Simulation summary

| Compound | Space group | System | measured | Functional | Remark | Result |
|---|---|---|---|---|---|---|
| hexagonal PtZr6Si2 | #189 | - | - | PET-MAD-S 1.6 (machine-learned potential) | - | minimum optical phonon frequency ω_min at the Γ point (imaginary modes negative) 90.06 1/cm |
| rhombohedral CaBaF2 | #166 | - | - | r2SCAN | - | volume per atom 26 A^3/atom |
| tetragonal Au2IrHf | #123 | - | - | PBEsol | without LO-TO splitting | highest-frequency Γ mode without LO–TO splitting 163 1/cm |
| SnPbSi2O8 | P2/m | - | - | N12 | - | CBM effective mass 0.28 m0 |
| monoclinic Zr4S5Se3 | #8 | - | - | LDA | - | near-Fermi-level density of states (DOS, window half-width ≈ 0.4 eV) 0.344 states/eV per atom |
| monoclinic AuAgBa2O4 | #12 | - | - | PBEsol | - | CBM effective mass 0.62 m0 |
| hexagonal Mo2ZrN3 | #187 | - | - | GAM | - | near-Fermi-level density of states (DOS, window half-width ≈ 0.4 eV) 0.544 states/eV per atom |
| tetragonal SnZnAg2Te4 | #121 | - | - | PBEsol | - | ΔHf -0.1 eV atom⁻¹ |
| In3Al2P2Sb3 | R3m | - | - | SevenNet-0+D3(BJ) (machine-learned potential) | - | bulk modulus 52 GPa |
| rhombohedral Zn2Pb2BeTe5 | #160 | - | - | PBEsol | - | volume per atom 32 A^3/atom |
| rhombohedral PdMo3Se8 | #148 | - | - | PBEsol | - | near-Fermi-level density of states (DOS, window half-width ≈ 0.4 eV) 0.601 states/eV per atom; spin polarization near EF -13.05 %; modulus of rigidity (Hill average) 55.81 GPa; polycrystalline Young's modulus (Hill) 144.7 GPa; max. Γ phonon freq. (computed cell) 228.0 1/cm; largest local spin magnetic moment μ_spin 1.012 Bohr magnetons |
| triclinic Cu2SrGeS3Se | #1 | - | - | PBEsol | - | bulk modulus 42 GPa |
| orthorhombic Ge3Sn2C3 | #42 | - | - | HSE06 | - | calculated lowest direct bandgap 0.448 eV |
| cubic NbAlPbSrO6 | #216 | - | - | HSE06 | - | calculated VBM–CBM gap 4.3 eV |
| tetragonal AgSrO2 | #123 | +1.6% [001] uniaxial strain, lateral dimensions fixed | - | PBEsol | - | near-Fermi-level density of states (DOS, window half-width ≈ 0.2 eV) 0.155 states/eV per atom; ⟨vF⟩ 8.251 10⁵ m/s; strain-induced change in total energy 1.559 meV per atom; uniaxial stress σ (positive in tension) 2.120 GPa |
| Sn3Ge2Si | P3m1 | - | - | PBEsol+D3(BJ) | - | volume per atom 27 A^3/atom |
| monoclinic CaSrBaB2O6 | #8 | - | - | BLYP | doubtful: it includes the strain energy of another functional's geometry | ΔHf -3.0 eV atom⁻¹ |
| orthorhombic AlIn3P2Sb2 | #25 | lattice fixed to that of In3AlAs2Sb2 | - | SCAN0 | - | calculated VBM–CBM gap 1.3 eV |
| stannite HgCu2GeS4 | - | -2.25% [110] uniaxial strain, lateral dimensions fixed | - | r2SCAN | - | mean nearest-neighbour distance 2.289 Å; shortest Cu–neighbor distance in the first coordination shell 2.279 Å; longest Cu–X distance (X = first-shell neighbor) 2.280 Å |
| orthorhombic NbLu3O7 | #63 | lattice fixed to that of La3NbO7 | unstrained NbLu3O7 (alloy, Fm-3m): band gap 3.8 eV (absorption edge in optical transmission) | r2SCAN | - | calculated lowest direct bandgap 3.200 eV |
| monoclinic Ag4PdCu | #12 | - | - | MS-B86bl | - | near-Fermi-level density of states (DOS, window half-width ≈ 0.2 eV) 0.307 states/eV per atom |
| tetragonal Al2In2P3As | #115 | [110] axis strained uniaxially by +3% | - | r2SCAN | without LO-TO splitting | highest-frequency Γ mode without LO–TO splitting 412 1/cm |
| tetragonal AuTiZr | #107 | - | - | MS2 | - | near-Fermi-level density of states (DOS, window half-width ≈ 0.2 eV) 0.473 states/eV per atom; ⟨vF⟩ 3.679 10⁵ m/s |
| HgSnAsSb | R3m | - | - | PBEsol | - | volume per atom 31 A^3/atom |